Cobalt replacing silicon (Co_{Si}) in X1-Lu₂SiO₅ (substituted fraction x = 1/4) was studied in DFT (PBEsol), where its theoretical largest spacing between adjacent energy levels near the Fermi level equals 1.849 eV and its theoretical E_gap (HOMO-LUMO) equals 0.284 eV. As measured, undoped Lu2SiO5 (C2/c) has an optical gap of 6.6 eV (8 K).